Calculated properties

## Pt₂SnSi₂ (P6₃/mmc), Ga substituting for Sn, 1 in 8
DFT (r2SCAN) results
ΔE_sub: -0.26 eV

## TaIr₃(0001) surface (R3̄m), 4.5 Å film
MS1 results
remark: doubtful: it includes the strain energy of another functional's geometry
surface energy per unit area: 2.88 J m⁻²

## L12 AgCu₃
WC results
electronic DOS in a window of about ±0.4 eV centered on the Fermi energy: 0.309 states/eV per atom

## KBiSeTe (R3m)
PET-OMAD-S (machine-learned potential) results
lowest q = 0 optical phonon frequency ν_opt (minus sign if imaginary): 69.62 cm⁻¹

## InGa₂Al₂N₅ (Imm2), neutral antisite In on the Ga sublattice, 30-atom cell
r²SCAN+rVV10 results
theoretical largest energy gap near the Fermi level: 2.152 eV
theoretical gap between the highest occupied and lowest unoccupied levels: 2.152 eV

## Al2VO5 (Cmcm)
DFT (PBEsol) results
aggregate compressional wave velocity VP: 9.203 km s⁻¹
transverse sound velocity vt of the polycrystalline aggregate: 5.038 km s⁻¹
elastic-constant Debye temperature TD: 777.3 K

## TiO₂-II, K substituting for Ti, 1 in 8
hybrid DFT (HSE06) results
theoretical largest energy gap near the Fermi level: 2.453 eV
theoretical gap between the highest occupied and lowest unoccupied levels: 2.453 eV
net magnetic moment of the simulation cell (spin only): 3 Bohr magnetons
highest spin moment of any atom: 0.842 Bohr magnetons
observed: TiO2 (Pbcn): optical gap 3.18 eV (nanostructure, roughly, taken as an indirect gap, at an unstated temperature, by EELS and diffuse reflectance, on a nanocrystalline powder)

## Zr₃Ti₄As₄ (Immm), Ge substituting for As (8-fold site), 12.5% Ge
optB88-vdW results
electronic DOS in a window of about ±0.4 eV centered on the Fermi energy: 0.757 states/eV per atom

## Zr₃Pt₄ (R3̄), Al substituting for Pt (site 1 of 3), 1 in 16
DFT (PBEsol) results
ΔE_sub: 1.26 eV

## CrRu₆Pd₂ (Immm)
MACE-MPA-0 (machine-learned potential) results
bulk modulus B0: 254 GPa

## PtAl₃(100) surface (Pnma), 6.8 Å film
HSE12s results
E_vac − EF: 4.02 eV

## Ca₂AlTaO₆ (P2₁/c)
SevenNet-l3i5 (machine-learned potential) results
bulk modulus B0: 178 GPa

## Au₄Cu₄In (I4/m)
DFT (PBEsol) results
formation energy: -0.03 eV/atom

## InSbSeTe2 (R-3m), sheet, 2 layers
r²SCAN+rVV10 results
ionization potential: 4.92 eV

## Sr₂Pd (I4/mcm)
SCAN+rVV10 results
remark: doubtful: it includes the strain energy of another functional's geometry
formation energy: -0.42 eV/atom

## Co₃Al₄ (R3m)
DFT (r2SCAN) results
electronic DOS in a window of about ±0.2 eV centered on the Fermi energy: 0.483 states/eV per atom
degree of spin polarisation around EF: -28.30 %
highest spin moment of any atom: 1.807 Bohr magnetons

## Y2Nb2C3 (C2/m), (110) surface, 9.7 Å film
DFT (PBEsol) results
electronic DOS in a window of about ±0.2 eV centered on the Fermi energy: 0.523 states/eV per atom

## Y₂OS₂ (P2₁/c), Br substituting for S (5-fold site), 1 in 16
DFT (PBEsol) results
remark: doubtful: the moment doesn't fit the electron count, so bands are partly filled on this k-mesh
theoretical largest energy gap near the Fermi level: 2.363 eV
theoretical gap between the highest occupied and lowest unoccupied levels: 0.000 eV

## Li₂BaSiSTe₂Se (Cm)
PET-OMat-S (machine-learned potential) results
VRH shear modulus G: 13.41 GPa
isotropic Young's modulus in the Voigt–Reuss–Hill (VRH) scheme: 34.60 GPa
highest phonon frequency at q = 0 for the cell used in the calculation: 482.1 cm⁻¹
E_mix (ref. Li₂BaSiSSe₃ and Li₂BaSiSTe₃, both Cm): 10.24 meV atom⁻¹
νH: 0.290
aggregate compressional wave velocity VP: 3.345 km s⁻¹

## Co₃Ni₂Ag(112̄0) surface (P6̄m2), 6.4 Å film
hybrid DFT (HSE06) results
remark: doubtful: it includes the strain energy of another functional's geometry
surface energy per unit area: 1.12 J m⁻²

## Zr₂Nb₂CN₃(112̄0) surface (R3m), 4.8 Å film
DFT (r2SCAN) results
electronic DOS in a window of about ±0.2 eV centered on the Fermi energy: 0.453 states/eV per atom

## LaOH (F4̄3m), N substituting for O, 1 in 8
DFT (r2SCAN) results
theoretical largest energy gap near the Fermi level: 3.061 eV
theoretical gap between the highest occupied and lowest unoccupied levels: 0.000 eV

## K₂HfH₆(101̄0) surface (P6̄2m), 10.9 Å film
hybrid DFT (HSE06) results
ionization potential: 4.51 eV

## gamma′-TaCo₃, Mo substituting for Co, 1 in 24
DFT (r2SCAN) results
electronic DOS in a window of about ±0.4 eV centered on the Fermi energy: 0.839 states/eV per atom

## Pt₂Ag₅(001) surface (C2/m), 12.4 Å film
DFT-LDA results
E_vac − EF: 4.61 eV

## In₃SeF₇ (P3m1), free-standing 2D crystal, 1 layer
HISS results
theoretical energy band gap: 4.94 eV

## MnFe₄Ge₃ (Im3̄m)
DFT (PBEsol) results
highest phonon frequency at q = 0 for the cell used in the calculation: 315.6 cm⁻¹
νH: 0.283
aggregate compressional wave velocity VP: 6.529 km s⁻¹
transverse sound velocity vt of the polycrystalline aggregate: 3.591 km s⁻¹
elastic-constant Debye temperature TD: 531.9 K

## Zr6C5 (C2/m), neutral C vacancy (site 3 of 3), 33-atom cell
DFT (r2SCAN) results
average displacement of first-nearest-neighbor atoms away from the defect site: 0.081 Å
maximum atomic displacement in the host lattice: 0.100 Å

## Sb₂CrS₆ (P1̄)
r²SCAN+rVV10 results
remark: doubtful: the average over energy may be far from the value at the Fermi level itself, and can even change the other way
degree of spin polarisation around EF: -14.92 %

## Ag2Ga2SSe3 (C2), Ge substituting for Ga, 1 in 8
DFT (r2SCAN) results
ΔE_sub: 1.97 eV

## Cd₅ZnS₄TeSe (Pm)
B1WC results
theoretical energy band gap: 1.17 eV

## Rb3KH4 (Pm-3m), O substituting for H (next to 2 K and 4 Rb), 1 in 16
DFT (r2SCAN) results
a: 5.897 Å
doped-site bond distance d_avg, averaged over the 6 nearest neighbours: 2.818 Å
per-atom volume change ΔV/V0: -1.619 %